First-principles data

Within DFT (r2SCAN), Zn8SSeTe6 (Pmm2) is found to have a lattice parameter a of 8.457 Å, a lattice constant b of 8.465 Å and a unit-cell parameter c of 5.938 Å. Within DFT (r2SCAN), Hg<sub>2</sub>Cd<sub>3</sub>S<sub>4</sub>Se (F222, orthorhombic) is found to have a lattice parameter a of 5.950 Å, a lattice constant b of 5.951 Å and a unit-cell parameter c of 29.72 Å. As measured, NaMo6Se8 (R-3) has a = 9.572, c = 11.716 Å (300 K, diffraction). Within DFT (r2SCAN), NaMo6Se8 (R-3) is found to have a lattice parameter a of 9.709 Å and a unit-cell parameter c of 11.81 Å. Within DFT (PBEsol), Sn<sub>3</sub>Pb<sub>4</sub>S<sub>4</sub>Se<sub>3</sub> (Cm, monoclinic) is found to have a lattice parameter a of 7.244 Å, a lattice constant b of 4.186 Å and a unit-cell parameter c of 24.07 Å. Within hybrid DFT (HSE06), a Ga<sub>Ge</sub> center in HfSnGe<sub>2</sub>O<sub>7</sub> (C2, monoclinic) (x_Ga = 16.7%) is found to have a lattice parameter a of 7.157 Å, a lattice constant b of 8.729 Å, a unit-cell parameter c of 4.892 Å, an average of the 4 shortest interatomic distances from the doping site of 1.856 Å and a lattice volume change on a per-atom basis of -0.514 %. Within DFT (r2SCAN), F substituting for O (site 3 of 3) in NaFeSe2O8 (C2/m) (1 in 24) is found to have a lattice parameter a of 8.269 Å, a lattice constant b of 5.529 Å, a unit-cell parameter c of 7.129 Å, a mean dopant–nearest-neighbour distance of 1.786 Å and a lattice volume change on a per-atom basis of 1.672 %. A S<sub>N</sub> center (site 3 of 6) in TiZrN<sub>2</sub> (P4mm, tetragonal) (1 of 24 replaced) was studied in DFT (r2SCAN), where its lattice parameter a equals 3.168 Å, its unit-cell parameter c equals 13.39 Å, its average of the 6 shortest interatomic distances from the doping site equals 2.410 Å and its lattice volume change on a per-atom basis equals 2.465 %. Within DFT (r2SCAN), an As<sub>Ge</sub> center (next to 3 Ge and 1 Si) in SiGe (Cmc2<sub>1</sub>, orthorhombic) (1 of 18 replaced) is found to have a lattice parameter a of 3.944 Å, a lattice constant b of 10.91 Å, a unit-cell parameter c of 12.83 Å, an average of the 4 shortest interatomic distances from the doping site of 2.484 Å and a lattice volume change on a per-atom basis of 0.155 %. A Se<sub>O</sub> center in Hf<sub>2</sub>O (Pnnm, orthorhombic) (1 of 8 replaced) was studied in DFT (r2SCAN), where its lattice parameter a equals 5.171 Å, its lattice constant b equals 5.798 Å, its unit-cell parameter c equals 3.203 Å, its average of the 6 shortest interatomic distances from the doping site equals 2.503 Å and its lattice volume change on a per-atom basis equals 5.030 %. Within r2SCAN+D3(BJ), an Y<sub>Ti</sub> center in 1T-titanium diselenide (P-3m1, trigonal) (1 of 9 replaced) is found to have a lattice parameter a of 3.603 Å, a unit-cell parameter c of 6.001 Å, an average of the 6 shortest interatomic distances from the doping site of 2.753 Å and a lattice volume change on a per-atom basis of 3.157 %. Ge substituting for Ni in L10 NiFe (P4/mmm) (6.25% Ge) was studied in DFT (r2SCAN), where its lattice parameter a equals 2.503 Å, its unit-cell parameter c equals 3.590 Å, its average of the 12 shortest interatomic distances from the doping site equals 2.549 Å and its lattice volume change on a per-atom basis equals 0.756 %. A Cl<sub>Br</sub> center in rocksalt silver bromide (Fm-3m, cubic) (1 of 16 replaced) was studied in DFT (r2SCAN), where its lattice parameter a equals 5.770 Å, its average of the 6 shortest interatomic distances from the doping site equals 2.826 Å and its lattice volume change on a per-atom basis equals -0.747 %. Sr2NiCu (R3m) was studied in DFT (r2SCAN), where its lattice parameter a equals 4.190 Å and its unit-cell parameter c equals 23.62 Å. Within DFT (r2SCAN), a 2D sheet of Mo<sub>3</sub>W<sub>2</sub>S<sub>9</sub>Se is found to have a lattice parameter a of 3.196 Å, a lattice constant b of 27.67 Å and a distance between the outermost atomic planes of 3.331 Å. A Cd<sub>Li</sub> center (13-fold site) in Li<sub>2</sub>Sb (P31c, trigonal) (1 of 36 replaced) was studied in DFT (r2SCAN), where its lattice parameter a equals 7.905 Å, its unit-cell parameter c equals 6.604 Å, its average of the 13 shortest interatomic distances from the doping site equals 3.141 Å and its lattice volume change on a per-atom basis equals 0.094 %. Within DFT (r2SCAN), Fe<sub>3</sub>MoZr<sub>2</sub> (R-3m, rhombohedral) is found to have a lattice parameter a of 5.093 Å and a unit-cell parameter c of 12.57 Å. Within DFT (r2SCAN), a Sn<sub>As</sub> center (7-fold site) in Sc<sub>3</sub>As<sub>2</sub> (Pnma, orthorhombic) (1 of 16 replaced) is found to have a lattice parameter a of 7.160 Å, a lattice constant b of 3.897 Å, a unit-cell parameter c of 14.86 Å, an average of the 7 shortest interatomic distances from the doping site of 2.863 Å and a lattice volume change on a per-atom basis of 1.356 %. Y2ZrCo2 (Immm) was studied in DFT (r2SCAN), where its lattice parameter a equals 3.773 Å, its lattice constant b equals 5.753 Å, its unit-cell parameter c equals 9.400 Å, its density equals 6.297 g/cm^3, its mean NN distance equals 2.580 Å and its closest atom–atom distance equals 2.268 Å. Within DFT (r2SCAN), Au<sub>12</sub>CdMg<sub>19</sub> (P312, trigonal) is found to have a lattice parameter a of 7.957 Å and a unit-cell parameter c of 11.23 Å. Within DFT (PBEsol), Ge substituting for Si (4-fold site) in NdRhSi3 (I4mm) (16.7% Ge) is found to have a lattice parameter a of 4.199 Å, a unit-cell parameter c of 9.806 Å, an average of the 4 shortest interatomic distances from the doping site of 2.503 Å and a lattice volume change on a per-atom basis of 1.876 %. Within DFT (r2SCAN), Re3P4 (P-1) is found to have a lattice parameter a of 3.030 Å, a lattice constant b of 6.040 Å and a unit-cell parameter c of 6.279 Å. Within DFT (r2SCAN), a Zr<sub>Y</sub> center in YKSiS<sub>4</sub> (P2<sub>1</sub>, monoclinic) (1 of 4 replaced) is found to have a lattice parameter a of 6.368 Å, a lattice constant b of 6.588 Å, a unit-cell parameter c of 8.577 Å, an average of the 7 shortest interatomic distances from the doping site of 2.743 Å and a lattice volume change on a per-atom basis of -1.276 %. Within DFT (r2SCAN), Ir<sub>2</sub>CaSiGe (P4/nmm, tetragonal) is found to have a lattice parameter a of 4.171 Å, a unit-cell parameter c of 9.918 Å, a density of 10.11 g/cm^3, a mean NN distance of 2.562 Å and a closest atom–atom distance of 2.371 Å. Within DFT (r2SCAN), SrMgZn2F8 (Cmmm) is found to have a lattice parameter a of 6.692 Å, a lattice constant b of 7.031 Å and a unit-cell parameter c of 6.647 Å. Within DFT (r2SCAN), a C<sub>B</sub> center (9-fold site) in MoV<sub>2</sub>B<sub>4</sub> (Immm, orthorhombic) (1 of 20 replaced) is found to have a lattice parameter a of 2.996 Å, a lattice constant b of 3.091 Å, a unit-cell parameter c of 13.30 Å, an average of the 2 shortest interatomic distances from the doping site of 1.761 Å and a lattice volume change on a per-atom basis of -0.460 %. Within DFT (r2SCAN), a Zn<sub>In</sub> center in InLa<sub>4</sub>Te<sub>3</sub> (I4/mmm, tetragonal) (1 of 4 replaced) is found to have a lattice parameter a of 6.503 Å, a unit-cell parameter c of 13.03 Å, an average of the 6 shortest interatomic distances from the doping site of 3.185 Å and a lattice volume change on a per-atom basis of -0.829 %. A K<sub>Ba</sub> center (site 2 of 4) in Al<sub>13</sub>Ba<sub>7</sub> (P-3m1, trigonal) (1 of 14 replaced) was studied in DFT (PBEsol), where its lattice parameter a equals 5.950 Å, its unit-cell parameter c equals 16.98 Å, its average of the 16 shortest interatomic distances from the doping site equals 3.522 Å and its lattice volume change on a per-atom basis equals -0.154 %. Al substituting for Ga in Zr2InGa2 (P4/mbm) (1 in 12) was studied in DFT (r2SCAN), where its lattice parameter a equals 6.965 Å, its unit-cell parameter c equals 3.999 Å, its mean dopant–nearest-neighbour distance equals 2.435 Å and its lattice volume change on a per-atom basis equals 0.258 %. When Sn3Yb (Pm-3m) is measured, a = 4.68 Å (AuCu3-type simple cubic). AuCu3-type Sn<sub>3</sub>Yb was studied in DFT (r2SCAN), where its lattice parameter a equals 4.680 Å, its density equals 8.573 g/cm^3, its mean NN distance equals 3.309 Å and its closest atom–atom distance equals 3.309 Å. Within DFT (r2SCAN), an Ag<sub>Mg</sub> center in Cu<sub>2</sub>MgSrSi<sub>2</sub> (P-3m1, trigonal) (1 of 4 replaced) is found to have a lattice parameter a of 4.153 Å, a unit-cell parameter c of 7.319 Å, an average of the 12 shortest interatomic distances from the doping site of 2.756 Å and a lattice volume change on a per-atom basis of -0.092 %. Within DFT (r2SCAN), a Cd<sub>W</sub> center in ε-ditungsten carbide (1 of 18 replaced) is found to have a lattice parameter a of 5.239 Å, a unit-cell parameter c of 4.787 Å, an average of the 3 shortest interatomic distances from the doping site of 2.303 Å and a lattice volume change on a per-atom basis of 1.411 %. Within DFT (r2SCAN), Ga substituting for Sn in A15 Mo3Sn (Pm-3n) (1 in 8) is found to have a lattice parameter a of 5.075 Å, an average of the 12 shortest interatomic distances from the doping site of 2.781 Å and a lattice volume change on a per-atom basis of -1.088 %.